Calculated properties

MnCo2Ni [Pmm2] was studied in DFT-PBEsol, where its net moment equals 1.37 μB per atom.

In the lab, MnAs (P63/mmc) shows a saturation moment per atom of 1.8 μB (polycrystal, 2 K, SQUID magnetometry). Within DFT (r2SCAN), α-MnAs is found to have a net moment of 1.71 μB per atom.

Co2RhNiP2 [P-62m, No. 189] was studied in DFT (r2SCAN), where its net moment equals 0.26 μB per atom.

Within DFT-PBE, EuIr2Ge2 [I4/mmm, No. 139] is found to have a net moment of 1.38 μB per atom.

As measured, NdFeNi4 (alloy, P6/mmm) at ambient pressure has a saturation moment per atom of 1.217 μB (4.2 K, magnetization). NdFeNi4 [P-6m2] (at 12 GPa) was studied in DFT-PBEsol, where its net moment equals 0.57 μB per atom.

Fe5PtNi4 [P4/mmm] was studied in DFT-PBEsol, where its net moment equals 1.61 μB per atom.

In the lab, BiFeO3 (perovskite) shows a saturation moment per atom of 0.01 μB (in a saturating field, 5 K, weak ferromagnetism of canted antiferromagnet, epitaxial film, SQUID magnetometry). Within DFT-PBE, alpha-BiFeO3 (under an applied pressure of 2.5 GPa) is found to have a net moment of 0.00 μB per atom.

RbV3O8 [P2_1/m, No. 11] was studied in PBE+U, where its net moment equals 0.00 μB per atom.

Within r²SCAN+rVV10, Bi2FeAlO6 [Pmm2, No. 25] ((001) in-plane biaxial strain of +2%) (remark: not the ground state) is found to have a net moment of 0.50 μB per atom.

Within DFT-PBEsol, CoCrO4 [Cmcm, No. 63] is found to have a net moment of 0.49 μB per atom.

Cu2Mn2AsSb [P4mm, No. 99] was studied in DFT (r2SCAN) (remark: not the ground state), where its net moment equals 1.35 μB per atom.

Within DFT-PBEsol, Cu2Mn2AsPb [P4mm, No. 99] is found to have a net moment of 1.29 μB per atom.

Within HSEsol, Pb2SbVO6 [Amm2] is found to have a net moment of 0.19 μB per atom.

NbMoO5 [Amm2, No. 38] was studied in DFT-PBEsol (remark: doubtful), where its net moment equals 0.09 μB per atom.

Within PBE+U, MgMnFe4O8 [F-43m, No. 216] is found to have a net moment of 1.07 μB per atom.

Experimentally, unstrained Fe0.5Ni0.5 (alloy, Fm-3m) has a saturation moment per atom of 1.65 μB (magnetisation). Within DFT-PBE, L10 NiFe [P4/mmm, No. 123] ((001) in-plane biaxial strain of -1%) is found to have a net moment of 1.60 μB per atom.

Within DFT-PBE, Cr5BSi3 [P6_3/mcm, No. 193] is found to have a net moment of 0.37 μB per atom.

Li2FeOF3 [P4_1, No. 76] was studied in PBE+U, where its net moment equals 0.00 μB per atom.

Within rev-vdW-DF2, W3VS5Se3 [P3m1] (+1% biaxial strain in the (0001) plane) is found to have a net moment of 0.06 μB per atom.

ErNi4Ag [F-43m] was studied in DFT-PBE (remark: doubtful), where its net moment equals 0.65 μB per atom.

Within DFT-PBEsol, NbCo2 [Fd-3m, No. 227] (in the MoCo2 lattice) is found to have a net moment of 0.00 μB per atom.

Within DFT (LDA), a sheet of VWTe4 (on the lattice of TaWTe4) is found to have a net moment of 0.05 μB per atom.

Within MS2, SnReS3Se [P3m1, No. 156] is found to have a net moment of 0.19 μB per atom.

Within DFT (r2SCAN), K4Ni2VO6 [C2/m, No. 12] is found to have a net moment of 0.08 μB per atom.

Within LDA+U, CrAlO2Cl2 [Pmm2, No. 25] is found to have a net moment of 0.50 μB per atom.

Ba2SrIrO6 [Fm-3m, No. 225] (-3% strain applied along the [001] axis) was studied in DFT (r2SCAN) (remark: not the ground state), where its net moment equals 0.30 μB per atom.

Within DFT-PBEsol, Ti2CrCN2 [P-3m1, No. 164] ((11-20)-plane biaxial strain: -2.25%, cell clamped out of plane) is found to have a net moment of 0.35 μB per atom.

As measured, FeCl2 (R-3m) has a saturation moment per atom of 1.467 μB (single crystal, in a saturating field, 4.2 K, saturation magnetisation above the metamagnetic transition). Within DFT-PBE, FeCl2 [C2/m, No. 12] (remark: not the ground state) is found to have a net moment of 0.00 μB per atom.

Within AM05, CoNiGeSi [Pmm2, No. 25] ((010)-plane biaxial strain: +2.4%, cell clamped out of plane) is found to have a net moment of 0.08 μB per atom.

KMnP [P4/nmm, No. 129] ((001) in-plane biaxial strain of -3%) was studied in DFT (LDA) (remark: not the ground state), where its net moment equals 0.50 μB per atom.

Within DFT (r2SCAN), CaCrMnO4 [Pmn2_1, No. 31] is found to have a net moment of 0.00 μB per atom.

Within WC, TaV2MoO6 [R3, No. 146] (+1% strain applied along the [0001] axis) is found to have a net moment of 0.31 μB per atom.